First-principles data

| crystal | space group | functional | atomic volume [Å3/atom] | experimental value |
|---|---|---|---|---|
| YAl$_2$N$_3$ | Pmmm | PET-OMat-S (machine-learned potential) | 11 | - |
| Ca3P2O8 | R-3m | r²SCAN | 11 | volume 11.42 Å³/atom (diffraction) |
| WMoC | P3m1 | GGA-PBEsol | 12 | - |
| alpha-NiS | P63/mmc | GGA-PBEsol | 13 | volume 13.71 Å³/atom (300 K, diffraction) |